| crystal | symmetry | case | method | remark | result | lab value |
|---|---|---|---|---|---|---|
| Ca2RhCuGa | Imm2 | - | r²SCAN | - | volume 20.5 Å³/atom | - |
| CoRuAg | I4mm | - | r²SCAN | without LO-TO splitting | highest-frequency Γ mode without LO–TO splitting 228 1/cm | - |
| ordered BaS0.25Se0.75 | P4/mmm, no. 123 | - | LDA | - | isotropic shear modulus μ (Hill approximation) 25.41 GPa; VRH-averaged elastic modulus E 64.26 GPa; single-crystal elastic constant C11 77.54 GPa; single-crystal elastic constant C12 44.59 GPa; single-crystal elastic constant C13 14.31 GPa | - |
| zircon-type HfSiO4 | - | +2% biaxial strain in (110), no Poisson relaxation | HSE06 | - | calculated VBM–CBM gap 6.98 eV | unstrained HfSiO4 (amorphous): band gap = 6.0 eV |
| Au2Al2Se3S | Pm | - | DSH | - | calculated Eg (direct) 3.413 eV | - |
| In3PSb2 | Imm2, no. 44 | - | r²SCAN | doubtful: the gap is so narrow that the bands may be crossed or inverted | calculated Eg (direct) 0.080 eV | - |
| ZnGeO3 | C2/m, no. 12 | - | mBEEF | doubtful: it includes the strain energy of another functional's geometry | E_f -1.72 eV per atom | - |
| AuCuIn2Te4 | I-4 | - | HISS+SOC | - | calculated Eg (direct) 0.718 eV; hole eff. mass (directional harmonic avg.) 0.117 m_e | - |
| Mo2AlRh | Cmmm | - | PET-OMat-S (machine-learned potential) | - | lowest Γ-point phonon frequency excluding acoustic modes (imaginary reported as negative) 48.26 1/cm | - |
| ordered MgGe0.5Si0.5N2 | I-4, no. 82 | - | PET-OMat-S (machine-learned potential) | - | volume 11.4 Å³/atom | - |
| InSbSe3 | Cmc21, no. 36 | +3% strain applied along the [100] axis | HSE06+D3(BJ) | - | calculated Eg (direct) 1.319 eV | unstrained InSbSe3 (Pnma): band gap = 0.92 eV (optical measurement) |
| Ba2SrNa | P4mm | - | PET-MAD-S 1.6 (machine-learned potential) | - | single-crystal elastic constant C44 8.55 GPa; ν_VRH 0.203; vL (polycrystal) 2.415 km s⁻¹; polycrystalline shear wave velocity 1.473 km s⁻¹; elastic-constant Debye temperature TD 126.5 K | - |
| ordered K0.5Na0.5AuS | Amm2, no. 38 | - | r²SCAN | - | hole eff. mass (directional harmonic avg.) 0.886 m_e | - |
| ScAlCO | P63mc, no. 186 | -0.8% strain applied along the [1-100] axis | PET-MAD-S 1.6 (machine-learned potential) | - | lattice thermal conductivity at 300 K, averaged over x, y and z 25.85 W/m·K; κ_lat ⊥ c at 300 K 27.43 W/m·K; lattice contribution to the c-axis thermal conductivity at 300 K 22.68 W/m·K; average lattice thermal conductivity of the isotopically pure crystal at 300 K 25.87 W/m·K | - |
| CaZrO3 | R-3 | - | MACE-MPA-0 (machine-learned potential) | - | volume 14.2 Å³/atom | CaZrO3 (Pm-3m): volume = 12.99 Å³/atom (diffraction) |
| ordered MgS0.2Se0.8 | Immm, no. 71 | +3.6% [010] uniaxial strain, lateral dimensions fixed | r²SCAN | - | elastic strain energy 8.913 meV/atom; applied uniaxial stress (σ > 0 for tension) 3.779 GPa | - |
| BaMg2PtAu | I4mm, no. 107 | - | rVV10 | - | volume 24.7 Å³/atom | - |
| ordered SrPb2Te2.5S0.5 | C2/m, no. 12 | using the Sr2Sn4Te5S cell parameters | HSE06 | - | calculated Eg (direct) 1.682 eV | - |
| Zr3S3SeTe2 | P31m, no. 157 | - | rev-vdW-DF2 | - | volume 25.9 Å³/atom | - |
| ordered CdSe0.2Te0.8 | I-4m2, no. 119 | - | PET-OMat-S (machine-learned potential) | - | lowest Γ-point phonon frequency excluding acoustic modes (imaginary reported as negative) 29.78 1/cm; lattice thermal conductivity at 300 K, averaged over x, y and z 4.227 W/m·K; κ_lat ⊥ c at 300 K 4.537 W/m·K; average lattice thermal conductivity of the isotopically pure crystal at 300 K 4.272 W/m·K | - |
| ordered In0.75Ga0.25Bi | I-42m, no. 121 | - | SOGGA11 | - | density of states within about 0.2 eV of the Fermi energy 0.080 states/eV per atom | - |
| NaAcSbH | P-6m2, no. 187 | +1% strain applied along the [0001] axis | PBEsol | - | volume 23.0 Å³/atom | - |
| La2TeH4 | R-3m, no. 166 | - | ωB97X | - | calculated VBM–CBM gap 6.87 eV | - |
| TiNbVW | F-43m | +0.75% biaxial strain in the (001) plane | HSE06 | - | density of states within about 0.2 eV of the Fermi energy 1.296 states/eV per atom; Fermi-surface average of vF 4.574 10⁵ m/s; elastic strain energy 0.910 meV/atom; direction-averaged in-plane stress σip (positive for tension) 1.227 GPa | - |